Computed values

* trigonal Sc$_{3}$Pt$_{2}$ (P$\bar{3}$m1, no. 164): DFT (PBEsol) volume 19.9 Å³/atom
* Mo2S3Te (Pmc21): rVV10 volume 20.6 Å³/atom
* NbNiSn (F-43m): MACE-MPA-0 (machine-learned potential) volume 17.9 Å³/atom
* cubic Zr$_{6}$In$_{2}$N (Fm$\bar{3}$m, no. 225): PET-OMAD-S (machine-learned potential) volume 19.5 Å³/atom
* tetragonal YFeB (P4/nmm, no. 129): DFT (PBEsol) volume 15.5 Å³/atom
* Si8C6SnGe (Pm): DFT (PBEsol) volume 12.7 Å³/atom
* hexagonal CsLuTe$_{2}$ (P6$_{3}$/mmc, no. 194): DFT (PBEsol) volume 36.5 Å³/atom
* cubic Mg$_{4}$SiGeSe$_{8}$ (F$\bar{4}$3m, no. 216): r2SCAN meta-GGA volume 22.6 Å³/atom
* tetragonal HfTiCu$_{2}$Si$_{4}$ (P4mm, no. 99): r2SCAN meta-GGA volume 14.3 Å³/atom
* orthorhombic Ru$_{2}$Rh$_{2}$Co (Immm, no. 71): PET-OMat-S (machine-learned potential) volume 13.3 Å³/atom
* monoclinic Hf$_{3}$S$_{3}$Se$_{2}$Te (Cm, no. 8): rev-vdW-DF2 volume 24.3 Å³/atom
* orthorhombic CrMo$_{3}$C$_{2}$ (Fmm2, no. 42): SevenNet-l3i5 (machine-learned potential) volume 11.2 Å³/atom
* tetragonal dimagnesium silicide (P4/nmm, no. 129): DFT (PBEsol) volume 19.7 Å³/atom; vs measured: Mg2Si (Fm-3m): volume 21.34 Å³/atom (diffraction)
* trigonal BaAlAs$_{2}$O$_{8}$ (P$\bar{3}$m1, no. 164): DFT (PBEsol) volume 14.7 Å³/atom
* IrPt4Ni5 (P4/mmm): PET-OMat-S (machine-learned potential) volume 13.2 Å³/atom
* monoclinic Sr$_{6}$AsP$_{2}$At$_{3}$ (C2/m, no. 12): DFT (PBEsol) volume 35.0 Å³/atom
* rhombohedral AgBC$_{4}$P$_{3}$N (R3m, no. 160): PET-MAD-S 1.6 (machine-learned potential) volume 25.4 Å³/atom
* monoclinic La$_{8}$Pd$_{2}$Se$_{2}$S$_{3}$O (C2/m, no. 12): MACE-MPA-0 (machine-learned potential) volume 25.8 Å³/atom
* rhombohedral Ti$_{2}$MnCo$_{6}$As$_{6}$ (R$\bar{3}$, no. 148): DFT (PBEsol) volume 14.1 Å³/atom
* trigonal TiNb$_{2}$Ru$_{3}$ (P$\bar{3}$m1, no. 164): r2SCAN meta-GGA volume 15.3 Å³/atom
* monoclinic Ag$_{2}$CdGeSeTe$_{3}$ (Cm, no. 8): HSE06 hybrid DFT volume 30.9 Å³/atom
* tetragonal HfTi$_{2}$Al$_{2}$ (P4/mbm, no. 127): DFT (PBEsol) volume 17.2 Å³/atom
* Hf3TiO8 (Immm): r2SCAN meta-GGA volume 12.0 Å³/atom
* cubic Fe$_{4}$Co$_{8}$In$_{3}$Ga (Pm$\bar{3}$m, no. 221): PET-OMat-S (machine-learned potential) volume 12.9 Å³/atom